Computed values

PET-OMat-S (machine-learned potential) predicts that Ir2Co4Pt (Imm2) has an average volume per atom of 13 Å3/atom.
DFT (r2SCAN) gives KTlCl4 (I41/a) an average volume per atom of 30 Å3/atom. In experiments on KTlCl4 (I41/a), the volume is 30.33 Å³/atom (diffraction).
hybrid DFT (HSE06) gives ZrCo2Al (Pm-3m) (remark: doubtful) an average volume per atom of 15 Å3/atom.
r²SCAN+D3(BJ) predicts that CaOCl (C2/m) has an average volume per atom of 19 Å3/atom.
DFT-PBEsol predicts that MgBeCd2Te4 (Cm) has an average volume per atom of 31 Å3/atom.
DFT-PBEsol predicts that CdRh4Zn2Ge (P4/mmm) has an average volume per atom of 14 Å3/atom.
hybrid DFT (HSE06) predicts that Ba2CdZnO2S2 (P3m1) has an average volume per atom of 23 Å3/atom.
PET-OMat-S (machine-learned potential) gives MgIn2Ru3Co6C3 (C2/m) an average volume per atom of 12 Å3/atom.
DFT-PBEsol predicts that Ti3Cu (P4/mmm) has an average volume per atom of 15 Å3/atom. Measurements on it find a volume of 15.53 Å³/atom (diffraction).
DFT (r2SCAN) gives Ga6As3P2Sb (Cm) an average volume per atom of 23 Å3/atom.
DFT-PBEsol predicts that Heusler MnCu2In has an average volume per atom of 14 Å3/atom. In experiments on it, the volume is 15.02 Å³/atom (diffraction).
r²SCAN+D3(BJ) gives ZrSnS2Se2 (Cm) an average volume per atom of 25 Å3/atom.
SOGGA predicts that gold(II) sulfate (AuSO4) (I-4) has an average volume per atom of 13 Å3/atom. In experiments on AuSO4 (Pbca), the volume is 14.71 Å³/atom (diffraction).
MACE-MPA-0 (machine-learned potential) predicts that Pt6Al3In5Si (R3) has an average volume per atom of 19 Å3/atom.
DFT (r2SCAN) predicts that Mo2As3 (C2/m) has an average volume per atom of 17 Å3/atom.
r²SCAN+rVV10 predicts that Cu2ZrS3 (C2/m) has an average volume per atom of 18 Å3/atom.
SCAN+rVV10 gives VMoB2 (Pmc2_1) an average volume per atom of 10 Å3/atom.
PET-MAD-S 1.6 (machine-learned potential) predicts that LaInZnTe3 (P2_1/m) has an average volume per atom of 36 Å3/atom.
DFT-PBEsol gives CoPt3Cu4 (P-1) an average volume per atom of 13 Å3/atom.
DFT (r2SCAN) predicts that Hf2In4Ga (P4/mbm) has an average volume per atom of 22 Å3/atom.
DFT (r2SCAN) predicts that L12 AlCu3 (Pm-3m) has an average volume per atom of 12 Å3/atom.
r²SCAN+D3(BJ)-ATM gives Ca2CdI6 (C2/m) an average volume per atom of 39 Å3/atom.
DFT (r2SCAN) predicts that GdLa2O3 (P-3m1) has an average volume per atom of 16 Å3/atom.
DFT-PBEsol gives TiIrZn2 (F-43m) an average volume per atom of 14 Å3/atom.
MACE-MPA-0 (machine-learned potential) gives SrMgZn2Ga2 (C2/m) an average volume per atom of 21 Å3/atom.
r²SCAN+rVV10 predicts that BiSF (P63mc) has an average volume per atom of 21 Å3/atom.
DFT (r2SCAN) gives B11 TiAg an average volume per atom of 17 Å3/atom. Measurements on TiAg (P4/mmm) find a volume of 17.17 Å³/atom (diffraction).
DFT (r2SCAN) predicts that Mg2NiS3O (Amm2) has an average volume per atom of 16 Å3/atom.
DFT (r2SCAN) predicts that KO3Br (R3m) has an average volume per atom of 17 Å3/atom. Measurements on KO3Br (R3m) find a volume of 16.95 Å³/atom (diffraction).
DFT (r2SCAN) gives La2AuAl6Ge4 (R-3m) an average volume per atom of 21 Å3/atom.
MACE-MPA-0 (machine-learned potential) gives TiVAs (P4/nmm) an average volume per atom of 14 Å3/atom.
DFT (r2SCAN) gives BeCu2Br4 (I-42m) an average volume per atom of 24 Å3/atom.